First-principles data

formula  symmetry  case  theory  remark  result  experiment
half-Heusler MnPtSn  -  substitutional Co impurity at the Mn site (Co(Mn)), 1 in 8  DFT-PBEsol  -  density of states within about 0.4 eV of the Fermi energy 0.506 states/eV per atom; DOS spin polarization near EF -5.45 %; total spin magnetic moment of the cell 27.42 μ_B; maximum local spin moment 3.629 μ_B  -
(100)-oriented tetragonal STO surface  -  11.1 Å film  SevenNet-l3i5 (machine-learned potential)  -  surface formation energy 0.9 J/m²  -
cadmium chloride  -  substitutional Sb impurity at the Cd site (Sb(Cd)) in a sheet, 14.3% Sb  DFT (r2SCAN)  -  geometric thickness (center to center of the outermost atoms) 2.897 Å; average distance from the impurity site to the 6 nearest atoms 2.847 Å; relative change in area per atom 5.346 %  -
CsK2Cl3  C2/m  -  DFT (LDA)  -  θD^el 229.6 K  -
AsGaInP  R3m, No. 160  substitutional Ge impurity at the P site (Ge(P)), 1 in 7  DFT-PBE  -  unit cell dimension a 4.144 Å; cell length c 20.44 Å; average distance from the impurity site to the 4 nearest atoms 2.556 Å; lattice volume change on a per-atom basis 1.026 %  -
GaAl4As5  I-4  (100) surface, 4.5 Å film  DFT-PBEsol  -  ionization energy 4.7 eV  -
iron nickel boride (FeNiB2)  P2_1/m, No. 11  (010) facet, 6.0 Å film  DFT (r2SCAN)  -  workfunction 5.3 eV  -
Cl2InTe2Y  Pc, No. 7  -  PBE+D3(BJ)  -  E_f -1.3 eV per atom  -
wurtzite MgSe  P63mc  -  PET-MAD-S 1.6 (machine-learned potential)  -  bulk elastic modulus 47 GPa  MgSe (Fm-3m): bulk modulus 62.8 GPa (powder, energy-dispersive X-ray diffraction under pressure)
4H-SnS2  P63mc  sheet, 1 layer  HSEsol  -  calculated electronic band gap 2.3 eV  bulk SnS2 (4-layer polytype, P63mc): band gap 2.22 eV (optical absorption)
zirconium niobium boride (ZrNb3B8)  P6/mmm, No. 191  neutral B vacancy (V(B)) (site 1 of 2), 24-atom cell  revPBE+SOC  -  density of states within about 0.4 eV of the Fermi energy 0.244 states/eV per atom  -
Hf2TiC3  P-3m1  (10-10) surface, 11.1 Å film  DFT (LDA)  doubtful: it includes the strain energy of another functional's geometry  surface formation energy 4.2 J/m²  -
(110)-oriented tungsten phosphide surface  I4_1md, No. 109  6.8 Å film  DFT-PBEsol  -  surface formation energy 2.1 J/m²  -
CGe5Si2  P3m1, No. 156  neutral C vacancy (V(C)), 32-atom cell  GFN1-xTB (tight binding)  -  density of states within about 0.4 eV of the Fermi energy 0.266 states/eV per atom  -
(11-20)-oriented AlGaPSb surface  R3m, No. 160  8.2 Å film  DFT (LDA)  -  surface formation energy 0.7 J/m²  -
delta′-dititanium nitride  I4_1/amd, No. 141  -  DFT-PBE  -  mean atomic volume 13 Å^3/atom  volume 12.58 Å³/atom (diffraction)
MoSSe3W  Cm, No. 8  2D sheet, 1 layer  HSE06@PBE  -  calculated min. direct gap 2.034 eV  -
gallium aluminum nitride (GaAl3N4)  P-42m, No. 111  under -3% of biaxial strain in the (001) plane  DFT-PBEsol  -  calculated maximum gap around the Fermi energy 3.127 eV; calculated electronic gap between occupied and empty levels 3.127 eV  Al0.75Ga0.25N (alloy, wurtzite, P63mc): band gap 5.25 eV (film, 300 K, deep-UV photoluminescence)
calcium aluminum silicide (CaAl2Si2)  P-3m1, No. 164  neutral Si vacancy (V(Si)), under +1% of biaxial strain in the (0001) plane, 30-atom cell, from the pure elements  DFT-PBEsol  doubtful: it includes the strain energy of another functional's geometry  E_form 1.9 eV  -
GdY5  Amm2  -  SevenNet-l3i5 (machine-learned potential)  -  bulk elastic modulus 39 GPa  -
Br11Cs4HfIZr  Cm, No. 8  -  PET-OMat-S+D3(BJ) (machine-learned potential)  -  mean atomic volume 37 Å^3/atom  -
titanium tantalum molybdenum silicide (Ti2TaMoSi4)  Pmm2, No. 25  -  DFT-PBEsol  -  calculated electronic band gap 0.0 eV  -
B1 niobium monocarbide  -  -  DFT (r2SCAN)  -  density of states within about 0.4 eV of the Fermi energy 0.352 states/eV per atom  -
TaWMoS6  Cm  neutral S vacancy (site 3 of 6), 27-atom cell, from the pure elements  PET-OMat-S (machine-learned potential)  doubtful: it includes the strain energy of another functional's geometry  E_form 3.1 eV  -